First-principles data

Cd4ZnSTe4 (R3m) was studied in GGA-PBEsol, where its volume equals 30.9 Å³/atom. Within vdW-DF3-opt2, LaSeBr (P4/nmm) is found to have a volume of 27.2 Å³/atom. Nb3Co2Cu (P-3m1, trigonal) (+2% axial strain in the [11-20] direction) was studied in optB88-vdW, where its volume equals 14.7 Å³/atom. beta-niobium subnitride was studied in LDA, where its volume equals 13.0 Å³/atom. Within Stillinger-Weber (force field), Cd3Hg2SeTe4 (R3m) (-1.6% biaxial strain in the (10-10) plane) is found to have a volume of 32.0 Å³/atom. L12 Fe3Ga (biaxially strained by +1% in the (001) plane) was studied in r²SCAN, where its volume equals 12.1 Å³/atom. In experiments on unstrained Fe3Ga (Pm-3m), the volume is 12.45 Å³/atom (diffraction). Within GGA-PBEsol, Li4HgN2 (R-3m, rhombohedral) is found to have a volume of 10.9 Å³/atom. HfTiO4 (I41md) was studied in PET-OMat-S (machine-learned potential), where its volume equals 11.7 Å³/atom. CdZn2SeTe2 (I-4m2, tetragonal) was studied in r²SCAN, where its volume equals 28.6 Å³/atom. Within GGA-PBEsol, MgZnSe2 (P-4m2) (at 2 GPa) is found to have a volume of 23.4 Å³/atom. germanium(IV) sulfide (P41212, tetragonal) was studied in LDA, where its volume equals 21.5 Å³/atom. Experiment gives GeS2 (I-42d) a volume of 22.88 Å³/atom (diffraction). Within HSE, In2PdNi (P4/mmm) is found to have a volume of 16.4 Å³/atom. NbIr2 (I41/amd, tetragonal) was studied in GGA-PBEsol, where its volume equals 15.7 Å³/atom. FeCo4Mn (P6/mmm, hexagonal) (+1.2% axial strain in the [0001] direction) was studied in r²SCAN (remark: doubtful), where its volume equals 11.8 Å³/atom. Within PET-OMat-S (machine-learned potential), Ba2CoGa (R3m, rhombohedral) (+0.5% axial strain in the [11-20] direction) is found to have a volume of 36.3 Å³/atom. CsLiI2 (P4/nmm, tetragonal) (-3% axial strain in the [001] direction) was studied in r²SCAN, where its volume equals 41.1 Å³/atom.